Q: What does r2SCAN give for RuBeAl2 [Fm-3m]?
A: The net spin moment is 0.00 μB/atom.

Q: What does PBE give for Eu2Si4N7 [F-43m]?
A: The bulk elastic modulus is 147 GPa.

Task: estimate the r2SCAN result for FeK3O2 [P42/mnm].
Answer: maximum atomic magnetic moment μ_max 2.50 Bohr magnetons, spontaneous magnetization 0.00 T and E(lowest non-FM order) − E(FM) -6 meV per magnetic atom

Task: estimate the r2SCAN result for Co2Ba3Si2F4 [I4/mmm] (non-spin-polarized).
Answer: calculated density 5.19 g/cm^3, energy of cohesion 4.98 eV atom⁻¹ and electronic DOS g(E_F) 0.519 per eV per atom

Task: estimate the r2SCAN+rVV10 result for AcTeF [P-6m2].
Answer: net spin moment 0.00 μB/atom

Task: estimate the a Pourbaix diagram (r2SCAN+D4, with tabulated energies of ions and oxides) result for TaSbO3 [I-4].
Answer: maximum fraction of atoms other than O and H dissolved or released as gas at pH 1 between −0.7 and 0.7 V 50 %, volume of O-bearing solid corrosion products normalised to the parent volume where the parent is least stable in the −0.7 to 0.7 V window at pH 1 0.0 and highest energy above the Pourbaix hull at pH 1 for potentials from −0.7 to 0.7 V 0.58 eV atom⁻¹

Task: estimate the r2SCAN result for TiVBe4 [P-3m1].
Answer: atomic volume 10.4 A^3/atom

Task: estimate the r2SCAN result for PtU2C2 [I4/mmm].
Answer: net spin moment 0.64 μB/atom

Task: estimate the r2SCAN+rVV10 result for CuAl2Cl8 [C2/m].
Answer: enthalpy of formation -1.53 eV atom⁻¹

Task: estimate the r2SCAN result for AlBeFe2 [I4/mmm].
Answer: enthalpy of formation -0.16 eV atom⁻¹

When CoO (Fm-3m) is measured, the volume is 9.68 Å³/atom (diffraction).
Task: estimate the r2SCANh result for rock-salt CoO.
Answer: atomic volume 9.5 A^3/atom

Q: What does PBEsol give for GaMgLiH6 [C2]?
A: The net spin moment is 0.00 μB/atom.